DFT results

With DFT-PBEsol, we obtain for zinc-blende ZnS (+0.8% equibiaxial strain in (001)) a calculated smallest direct gap of 2.027 eV. When unstrained ZnS (zincblende, F-43m) is measured, the band gap is 3.7 eV (300 K).

With DFT (r2SCAN), we obtain for Cu3Au-type Cu3Pt a volume of 13 Å³ per atom.

With DFT-PBE, we obtain for rock-salt strontium monosulfide (#225) (external pressure of 2 GPa) a volume of 27 Å³ per atom. As measured, SrS (Fm-3m) at ambient pressure has a volume of 27.27 Å³/atom (diffraction).

Calculations on L12 AgPt3 with EAM (force field) (remark: without LO-TO splitting) yield a highest zone-center phonon frequency of 188 cm⁻¹.